Simulation summary

GGA-PBE gives CoFe2Ni (Cmmm, No. 65) a V/N of 11.3 A^3/atom.
PET-OMat-S (machine-learned potential) gives ClCsO3 (R3m, No. 160) a V/N of 21.4 A^3/atom. In experiments on it, the volume is 19.67 Å³/atom (298 K, diffraction).
MACE-MPA-0 (machine-learned potential) gives rhombohedral BiAlO3 (R3c) (started as R3c) a V/N of 11.6 A^3/atom.
PET-OMat-S (machine-learned potential) gives CdI2-type iridium ditelluride a V/N of 25.3 A^3/atom. Experimentally, IrTe2 (C2) has a volume of 23.77 Å³/atom (100 K, diffraction).
GGA-PBEsol gives Fe2Mn2N (Pmma, No. 51) (remark: doubtful) a V/N of 10.0 A^3/atom.
LDA gives Ge3Sn (P-3m1, No. 164) (under biaxial strain of +1.6% in the (0001) plane) a V/N of 25.2 A^3/atom.
PET-OMat-S+D3(BJ) (machine-learned potential) predicts that C8GeSi7 (R3m, No. 160) (uniaxial [0001] strain of -1%) has a V/N of 10.4 A^3/atom.
LDA predicts that Mo2ReTe8Ti (P-6m2, No. 187) has a V/N of 24.4 A^3/atom.
GFN1-xTB (tight binding) gives C4GeSi3 (P3m1, No. 156) (under biaxial strain of -1.5% in the (0001) plane) a V/N of 11.3 A^3/atom.
GGA-PBE predicts that Al3GaN4 (P3m1) has a V/N of 10.9 A^3/atom.
PBE+D3(BJ) predicts that MoReSe8W2 (P3m1, No. 156) (uniaxial [1-100] strain of +1%) has a V/N of 19.7 A^3/atom.
GGA-PBEsol gives Sc3AlN4 (Cmmm) (+0.8% biaxial strain in the (001) plane) a V/N of 10.7 A^3/atom.
PBE+D3(BJ) predicts that 2H-WSe2 (P63/mmc) (-2.25% biaxial strain in the (0001) plane) has a V/N of 19.2 A^3/atom. Experimentally, unstrained WSe2 (P63/mmc) has a volume of 20.15 Å³/atom (diffraction).
GGA-PBEsol gives O4SiSn (Cmmm, No. 65) (under biaxial strain of +0.75% in the (001) plane) a V/N of 10.1 A^3/atom.
LDA predicts that GePdTi (P-62m, No. 189) has a V/N of 14.9 A^3/atom. Experimentally, it has a volume of 15.52 Å³/atom (293 K, diffraction).
GFN1-xTB (tight binding) gives Co2NiSi6 (I4/mmm, No. 139) a V/N of 14.0 A^3/atom.
PET-OMat-S (machine-learned potential) predicts that N4Nb3Ti (P-6m2, No. 187) has a V/N of 10.8 A^3/atom.
Stillinger-Weber (force field) predicts that CdTe2Zn (Pmc2_1, No. 26) has a V/N of 31.1 A^3/atom.
PET-OMat-S (machine-learned potential) predicts that In2AlGaO6 (R3) (-2% biaxial strain in the (0001) plane) has a V/N of 10.8 A^3/atom.
PET-OMAD-S (machine-learned potential) gives CaNPZr (R3m, No. 160) a V/N of 16.4 A^3/atom.
PET-MAD-S 1.6 (machine-learned potential) predicts that GST225 (P-1, No. 2) has a V/N of 31.7 A^3/atom.
LDA gives alpha-GeSe (Pnma) (-1.6% biaxial strain in the (100) plane) a V/N of 20.7 A^3/atom. As measured, unstrained GeSe (Pnma) has a volume of 22.57 Å³/atom (diffraction).
r²SCAN gives HgZnTe2 (R-3m) a V/N of 25.9 A^3/atom.
GFN1-xTB (tight binding) predicts that wurtzite indium monophosphide (P6_3mc, No. 186) (under biaxial strain of -3% in the (11-20) plane) has a V/N of 25.9 A^3/atom. When unstrained InP (F-43m) is measured, the volume is 25.41 Å³/atom (diffraction).
GGA-PBE gives MoNSiTa (R3m, No. 160) (under an applied pressure of 1.5 GPa) a V/N of 12.9 A^3/atom.
GGA-PBEsol gives GeO6Si2 (C222, No. 21) (under biaxial strain of +2.25% in the (001) plane) a V/N of 14.9 A^3/atom.
PET-OMat-S (machine-learned potential) gives Al4NiRu (R-3m, No. 166) a V/N of 16.1 A^3/atom.
GGA-PBEsol predicts that MnNiRhSn (F-43m, No. 216) (under biaxial strain of +2% in the (111) plane) has a V/N of 14.6 A^3/atom.
PET-OMAD-S (machine-learned potential) predicts that AlAs3Ga3P (Amm2, No. 38) (uniaxial [010] strain of +0.8%) has a V/N of 22.2 A^3/atom.
GGA-PBEsol gives delafossite AgO2Sc (R-3m, No. 166) a V/N of 13.6 A^3/atom.
GGA-PBEsol gives Mo2N3W (C2/m, No. 12) (uniaxial [001] strain of +1.2%) a V/N of 9.9 A^3/atom.
LAK gives NiAs-type NiTe (P63/mmc) a V/N of 19.3 A^3/atom. In the lab, NiTe (P63/mmc) shows a volume of 18.45 Å³/atom (diffraction).